DFT results

We ran GFN1-xTB (tight binding) on hexagonal MoNi6Si6 (P6/mmm, hexagonal) (remark: without LO-TO splitting) and found that its maximum zone-center phonon frequency (no LO-TO splitting) is 394 1/cm.
When rhombohedral BiGa2Sb (R3m, rhombohedral) (lattice fixed to that of Al2SbBi) is calculated with GGA-PBEsol (remark: without LO-TO splitting), the maximum zone-center phonon frequency (no LO-TO splitting) is 200 1/cm.
When cubic titanium dioxide (TiO2) (Fd-3m, cubic) is calculated with GGA-PBEsol (remark: without LO-TO splitting), the maximum zone-center phonon frequency (no LO-TO splitting) is 990 1/cm. Experimentally, TiO2 (P42/mnm) has a highest zone-centre phonon of 828 cm⁻¹ (300 K, polarised Raman).
We ran RPBE on alpha-GeTe (R3m) (remark: without LO-TO splitting) and found that its maximum zone-center phonon frequency (no LO-TO splitting) is 148 1/cm. Experimentally, GeTe (R3m) has a highest zone-centre phonon of 122 cm⁻¹ (rhombohedral, A1 mode, Raman).
We ran CHGNet 0.3.0+D3(BJ) (machine-learned potential) on zincblende copper(I) chloride (-0.75% equibiaxial strain in (110)) (remark: without LO-TO splitting) and found that its maximum zone-center phonon frequency (no LO-TO splitting) is 201 1/cm. In experiments on unstrained CuCl (F-43m), the highest zone-centre phonon is 173 cm⁻¹ (single crystal, 80 K, Raman).
When 2H-niobium disulfide (4 GPa) is calculated with rev-vdW-DF2 (remark: without LO-TO splitting), the maximum zone-center phonon frequency (no LO-TO splitting) is 404 1/cm. Experiment gives NbS2 (3-layer polytype, R3m) at ambient pressure a highest zone-centre phonon of 450 cm⁻¹ (Raman spectroscopy).
We ran GGA-PBE on C (Fd-3m) (at 6 GPa) (remark: without LO-TO splitting) and found that its maximum zone-center phonon frequency (no LO-TO splitting) is 1308 1/cm. As measured, C (diamond, Fd-3m) at ambient pressure has a highest zone-centre phonon of 1331 cm⁻¹ (Raman).
When titanium nitride (TiN) (lattice fixed to that of ScN) is calculated with GGA-PBE (remark: without LO-TO splitting), the maximum zone-center phonon frequency (no LO-TO splitting) is 310 1/cm.
We ran r²SCAN on tetragonal Hg4S5Zn (I-4m2, tetragonal) (remark: without LO-TO splitting) and found that its maximum zone-center phonon frequency (no LO-TO splitting) is 283 1/cm.
We ran GFN1-xTB (tight binding) on wurtzite indium arsenide (P6_3mc, hexagonal) (-1% equibiaxial strain in (0001)) (remark: without LO-TO splitting) and found that its maximum zone-center phonon frequency (no LO-TO splitting) is 237 1/cm. Experimentally, InAs (P63mc) has a highest zone-centre phonon of 217.2 cm⁻¹ (nanostructure, 78 K, Raman scattering).
When tetragonal bismuth oxyselenide (Bi2O2Se) (I4/mmm, tetragonal) is calculated with PET-OMAD-S (machine-learned potential) (remark: without LO-TO splitting), the maximum zone-center phonon frequency (no LO-TO splitting) is 410 1/cm.
When hexagonal N8Si3Zr3 (P-6, hexagonal) is calculated with MACE-MPA-0+D3(BJ) (machine-learned potential) (remark: without LO-TO splitting), the maximum zone-center phonon frequency (no LO-TO splitting) is 816 1/cm.
We ran GGA-PBE on trigonal cesium scandium molybdate (CsScMo2O8) (P-3m1, trigonal) (remark: without LO-TO splitting) and found that its maximum zone-center phonon frequency (no LO-TO splitting) is 951 1/cm.
When Cd2SSe (P-6m2) (-1.2% biaxial strain in the (0001) plane) is calculated with SevenNet-0 (machine-learned potential) (remark: without LO-TO splitting), the maximum zone-center phonon frequency (no LO-TO splitting) is 220 1/cm.
When orthorhombic antimony trisulfide (Sb2S3) (Pnma, orthorhombic) (uniaxial strain ∥ [010]: +0.75%) is calculated with CHGNet 0.3.0+D3(BJ) (machine-learned potential) (remark: without LO-TO splitting), the maximum zone-center phonon frequency (no LO-TO splitting) is 237 1/cm.
When cubic AgAl3 (Pm-3m, cubic) is calculated with MACE-MPA-0 (machine-learned potential) (remark: without LO-TO splitting), the maximum zone-center phonon frequency (no LO-TO splitting) is 265 1/cm.
When SbTaCl8 (P2) is calculated with PBE+D3(BJ) (remark: without LO-TO splitting), the maximum zone-center phonon frequency (no LO-TO splitting) is 390 1/cm.
We ran GGA-PBEsol on WC-type tantalum nitride (uniaxial [0001] strain of +3.6%, laterally clamped) (remark: without LO-TO splitting) and found that its maximum zone-center phonon frequency (no LO-TO splitting) is 489 1/cm.
We ran PET-OMAD-S+D3(BJ) (machine-learned potential) on trigonal SSeZr (P3m1, trigonal) (uniaxial strain ∥ [11-20]: +1.2%) (remark: without LO-TO splitting) and found that its maximum zone-center phonon frequency (no LO-TO splitting) is 320 1/cm.
We ran LDA on hexagonal WSi2 (P6422) (remark: without LO-TO splitting) and found that its maximum zone-center phonon frequency (no LO-TO splitting) is 421 1/cm. Experiment gives WSi2 (I4/mmm) a highest zone-centre phonon of 450 cm⁻¹ (film, Raman scattering).
We ran PET-OMat-S (machine-learned potential) on rhombohedral Bi2FeO6Ru (R3, rhombohedral) (remark: without LO-TO splitting) and found that its maximum zone-center phonon frequency (no LO-TO splitting) is 607 1/cm.
When tetragonal Na2O6TiW (P4/mmm, tetragonal) is calculated with PET-MAD-S 1.6 (machine-learned potential) (remark: without LO-TO splitting), the maximum zone-center phonon frequency (no LO-TO splitting) is 837 1/cm.
When CsCl-type LiAg (Pm-3m) is calculated with CHGNet 0.3.0 (machine-learned potential) (remark: without LO-TO splitting), the maximum zone-center phonon frequency (no LO-TO splitting) is 243 1/cm.
We ran EAM (force field) on cubic Pd5Zr (F-43m, cubic) (remark: without LO-TO splitting) and found that its maximum zone-center phonon frequency (no LO-TO splitting) is 307 1/cm.
When monoclinic HgSeTe7Zn7 (Pm, monoclinic) is calculated with PET-OMat-S (machine-learned potential) (remark: without LO-TO splitting), the maximum zone-center phonon frequency (no LO-TO splitting) is 190 1/cm.
We ran SevenNet-0 (machine-learned potential) on rhombohedral Sb (R-3m) (+2% biaxial strain in the (0001) plane, other dimensions held) (remark: without LO-TO splitting) and found that its maximum zone-center phonon frequency (no LO-TO splitting) is 131 1/cm. As measured, unstrained Sb (A7 (Sb-I), R-3m) has a highest zone-centre phonon of 149.8 cm⁻¹ (300 K, Raman spectroscopy).
We ran GGA-PBEsol on a sheet of TiSSe (on the lattice of ZrSSe) (remark: without LO-TO splitting) and found that its maximum zone-center phonon frequency (no LO-TO splitting) is 300 1/cm.
We ran GGA-PBEsol on orthorhombic CCaGeS (Pmm2, orthorhombic) (remark: without LO-TO splitting) and found that its maximum zone-center phonon frequency (no LO-TO splitting) is 667 1/cm.
We ran PET-OMat-S (machine-learned potential) on trigonal Al3CuNi (P3m1, trigonal) (remark: without LO-TO splitting) and found that its maximum zone-center phonon frequency (no LO-TO splitting) is 372 1/cm.
When CdAl (R-3m) is calculated with GGA-PBE (remark: doubtful: the k-mesh, or the interpolation on it, may be too coarse; without LO-TO splitting), the maximum zone-center phonon frequency (no LO-TO splitting) is 173 1/cm.
We ran GGA-PBEsol on L10 iron palladium (7.5 GPa) (remark: without LO-TO splitting) and found that its maximum zone-center phonon frequency (no LO-TO splitting) is 271 1/cm.
When tetragonal O2PbSn (P4mm, tetragonal) is calculated with PBE+D3 (remark: without LO-TO splitting), the maximum zone-center phonon frequency (no LO-TO splitting) is 429 1/cm.